Simulation summary

formula, symmetry, case, functional, remark, result, measured
InGaSbAs3, P3m1, -, WC, -, density of states within about 0.2 eV of the Fermi level 0.178 states/eV per atom, -
Hf₃TiSe₈, -, "two-dimensional (2D) nanosheet, +0.5% uniaxial strain in its plane, at right angles to a shortest lattice vector", rev-vdW-DF2, -, electron affinity 5.38 eV, -
WMoSe4, -, sheet, GGA-PBE, -, mean in-plane Young's modulus of the sheet 109.3 N/m, -
Pd₃NiGeSi₃, "Pm, monoclinic", -, r²SCAN, doubtful: it includes the strain energy of another functional's geometry, formation energy -0.45 eV/atom, -
TiN, "Fm-3m, cubic", on the lattice of ZrN, WC, -, elastic constant C44 128.7 GPa; Poisson's ratio (Hill average) 0.129; longitudinal speed of sound in a polycrystal 6.888 km/s; transverse speed of sound in a polycrystal 4.496 km/s; elastic Debye temperature 642.2 K, "unstrained TiN (B1, Fm-3m): Debye temperature = 636 K (calorimetric, computed per mole of metal atoms only, low-temperature specific heat); unstrained TiN (cubic, Fm-3m): Poisson's ratio = 0.19"
ZrSiO4, Fmmm, -, rigid-ion Morse (force field), -, volume 25.1 Å³/atom, ZrSiO4 (I41/amd): volume = 10.99 Å³/atom (diffraction)
InAl₇N₈, "P3m1, trigonal", -, LAK, doubtful: it includes the strain energy of another functional's geometry, formation energy -1.37 eV/atom, -
In₄Ga₄SSe₇, "Pm, monoclinic", -, rev-vdW-DF2, -, hole mass (harmonic mean over directions) 0.132 m_e, -